compound  symmetry  system  theory  remark  result  measured
β-GaN  -  -  DFT-r2SCAN  -  cell volume per atom 11 A^3/atom  GaN (P63mc): volume 11.52 Å³/atom (diffraction)
CoAg  P-6m2  -  revPBE  -  cell volume per atom 15 A^3/atom  -
ZnSO4  F-43m  -  HSE06@PBE  -  calculated band gap E_g 6.2 eV  -
HfZr3O8  P-4m2, no. 115  -  DFT-PBEsol  -  cell volume per atom 11 A^3/atom  -
Mn2Ir4HgGe  R-3m  +3% biaxial strain in the (0001) plane, other dimensions held  DFT-PBEsol  -  net magnetic moment μ 1.0 Bohr magnetons per atom  -
LiGeNbO5  Pnma, no. 62  -1% strain applied along the [100] axis  DFT-PBE  doubtful  orientationally averaged effective hole mass (harmonic average) 2.586 m_0  -
TaPb2AlO6  Fm-3m, no. 225  same cell size and shape as ScPb2TaO6  DFT-r2SCAN  -  mean nearest-neighbor separation 2.200 Å; average of the 6 shortest interatomic distances from the Al site 2.028 Å  -
GaB3N2P2  Amm2, no. 38  under 1.5 GPa pressure  DFT-PBEsol  -  longest N–X distance (X = first-shell neighbor) 1.887 Å; relative change in volume ΔV/V_0 -0.878 %  -
FeBaO3  Pm-3m, no. 221  +1.5% [001]/[110] shear strain  DFT-HSE06  -  net magnetic moment μ 0.8 Bohr magnetons per atom  unstrained FeBaO3 (cubic perovskite, Pm-3m): saturation moment per atom 0.7 μB (powder, in a saturating field, magnetisation)
bcc Ir  -  -  DFT-PBE  -  N(E) within ~0.2 eV of E_F 1.593 states/eV per atom; mean Fermi velocity ⟨v_F⟩ 4.202 10⁵ m/s; DOS spin polarization near E_F -20.99 %; maximum local spin moment 0.582 Bohr magnetons; structural energy difference ΔE relative to the fcc phase 624.3 meV atom⁻¹  -
ZrGeO4  Cmmm, no. 65  -  MACE-MPA-0 (machine-learned potential)  -  cell volume per atom 12 A^3/atom  ZrGeO4 (I41/a): volume 10.41 Å³/atom (diffraction)
TaNbVN3  P-6m2  P-6m2 order with 0% unlike pairs  revPBE  doubtful: it includes the strain energy of another functional's geometry  energy relative to the P3m1 ordering 2.152 meV atom⁻¹  -